Simulation summary

## Sc₂InAl₃N₆ (P-3m1)
DFT-PBEsol results
lowest zone-center optical phonon frequency (negative if imaginary): 93.91 cm^-1
ε∞ (isotropic average): 7.794
directionally averaged lattice thermal conductivity κL at 300 K: 12.82 W/mK
lattice thermal conductivity κ⊥ (normal to c) at 300 K: 14.14 W/mK
lattice contribution to the c-axis thermal conductivity at 300 K: 10.18 W/mK
isotopically pure lattice thermal conductivity κ_pure at 300 K, averaged over x, y and z: 12.83 W/mK

## wolframite-type GaTaO₄
DFT (r2SCAN) results
length of lattice vector a: 4.594 Å
lattice parameter b: 5.575 Å
unit-cell parameter c: 4.966 Å
crystal density: 8.217 g/cm³
mean NN distance: 1.926 Å
β angle of the conventional unit cell: 90.53 deg
measured: a = 4.594, b = 5.572, c = 4.968 Å (powder XRD, on the paper's own axes)

## Ba₃Y (P-6m2)
HISS results
remark: doubtful
⟨vF⟩: 1.606 10⁵ m/s

## GaBAs₂ (R3m), pressurized to 5 GPa
r²SCAN+D3(BJ) results
volume: 17 Å³/atom

## PdAuCuIn (Pmmm)
PET-OMat-S (machine-learned potential) results
remark: without LO-TO splitting
highest-frequency Γ mode without LO–TO splitting: 178 cm^-1

## GaAl₃As₄ (Pmm2)
DFT (r2SCAN) results
volume: 23 Å³/atom

## TaV₃Ga₄ (Cm)
hybrid DFT (HSE06) results
E_f: -0.3 eV atom⁻¹

## NaFeO3 (R-3c)
DFT (r2SCAN) results
remark: not the ground state; without LO-TO splitting
highest-frequency Γ mode without LO–TO splitting: 683 cm^-1

## GeSiC₂ (P-6m2), uniaxial strain ε = -0.5% along [11-20]
r²SCAN+D3(BJ) results
computed energy band gap: 1.8 eV

## Mn3CdN (Pm-3m), on the lattice of Mn3ZnN
LDA (VWN) results
density of states within about 0.2 eV of the Fermi energy: 1.291 states/eV per atom
spin polarization around the Fermi energy: -22.09 %
max. atomic spin moment ms: 2.179 Bohr magnetons

## kesterite-type Cu₂ZnGeSe₄
SevenNet-l3i5 (machine-learned potential) results
E_f: -0.4 eV atom⁻¹

## delta-AuSn, +3% [1-100] uniaxial strain, lateral dimensions fixed
hybrid DFT (HSE06) results
computed energy band gap: 0.0 eV
measured: unstrained AuSn (B8_1, P63/mmc): band gap 0 eV (a metal, no gap)

## Al₅Sb₃As₂ (Cm), (001) biaxial strain, ε = +1.5%
BEEF-vdW results
volume: 28 Å³/atom

## BaHfN₂ (P4/nmm)
DFT (LDA) results
computed energy band gap: 1.1 eV
measured: band gap 2.17 eV (polycrystal, optical absorption edge)

## Ti₂CuPd₅ (I4/mmm), (001) biaxial strain, ε = -3.6%
DFT-PBEsol results
lowest zone-center optical phonon frequency (negative if imaginary): 82.00 cm^-1

## Sr₂AuSb (P4/mmm)
DFT (r2SCAN) results
crystal density: 6.686 g/cm³
mean NN distance: 3.416 Å
length of lattice vector a: 5.549 Å
unit-cell parameter c: 3.984 Å
shortest interatomic distance involving Au: 3.416 Å